First-principles data

Ga3Al2As5 in R3m by PET-OMat-S (machine-learned potential) -> volume 23.7 Å³ per atom
Ti2Co in #140 by PBEsol -> volume 14.3 Å³ per atom [experiment: Ti2Co (Fd-3m): volume 12.70 Å³/atom (diffraction)]
HfNb5 in #65, under 7.5 GPa by r2SCAN+SOC -> volume 17.8 Å³ per atom
CdPb5S2Se4 in #1 by HISS+SOC -> volume 28.1 Å³ per atom
ScMo5 in #12, ε_biax = -1.5% in the (001) plane by r2SCAN+SOC -> volume 15.9 Å³ per atom
SrRu2SiP in #107 by PET-OMat-S (machine-learned potential) -> volume 18.2 Å³ per atom
W3Cu2Al3 in #156 by EAM (force field) -> volume 16.9 Å³ per atom
CsKAuBi in #40 by LDA -> volume 35.9 Å³ per atom